compound & space group & system & expt. & theory & remark & volume per atom [Å³ per atom] \\
\hline
GaN$_{5}$O$_{14}$ & I$\bar{4}$ & - & GaN5O14 (C2): volume 12.78 Å³/atom (173 K, diffraction) & r²SCAN+D3(BJ) & - & 12.1 \\
gamma-Ge$_{3}$N$_{4}$ & Fd$\bar{3}$m & - & - & PBEsol & - & 10.0 \\
ScCuZr$_{2}$O$_{6}$ & I$\bar{4}$2m & - & - & SevenNet-l3i5 (machine-learned potential) & - & 12.8 \\
Sn3Pb3Si2 & P3m1 & - & - & PBEsol & - & 32.7 \\
orthorhombic SiSe2 & Ibam & -1.5% biaxial strain in the (100) plane & unstrained SiSe2 (Ibam): volume 28.28 Å³/atom (diffraction) & LDA & doubtful: it relaxed to a cell whose proportions differ from the given one's by over 8% & 24.8 \\
ordered Ge$_{0.75}$Sn$_{0.25}$ & P$\bar{4}$m2 & - & - & GFN1-xTB (tight binding) & - & 26.2 \\
ordered Mg$_{0.25}$Zn$_{0.75}$S & P3m1 & - & - & PBEsol & - & 20.0 \\
P-AuBr & - & -1% axial strain in the [100] direction & unstrained AuBr (P42/ncm): volume 28.02 Å³/atom (diffraction) & LDA & - & 25.1 \\
ordered W$_{0.5}$Mo$_{0.5}$O$_{3}$ & Cmm2 & +3% axial strain in the [001] direction & - & r2SCAN & - & 14.3 \\
Sn$_{2}$GeSeTe$_{2}$ & P$\bar{3}$m1 & - & - & BLYP & - & 32.0 \\
alpha-quartz SiO2 & P3221 & - & volume 12.55 Å³/atom (diffraction) & non-SCC DFTB (tight binding) & - & 12.3 \\
RuNi$_{3}$Si$_{8}$ & P4/mmm & - & - & SevenNet-l3i5 (machine-learned potential) & - & 13.8 \\
ordered Hf$_{0.75}$Zr$_{0.25}$ & Pmm2 & at 0.5 GPa & - & LDA & - & 20.9 \\
NiCu4 & C2/m & -1.5% biaxial strain in the (001) plane & - & WC & - & 10.9 \\
ordered In$_{0.8}$Al$_{0.2}$Sb & R3m & - & - & PBE & - & 35.2 \\
Ag2TiMoO6 & P4/mmm & - & - & PBE & - & 12.0 \\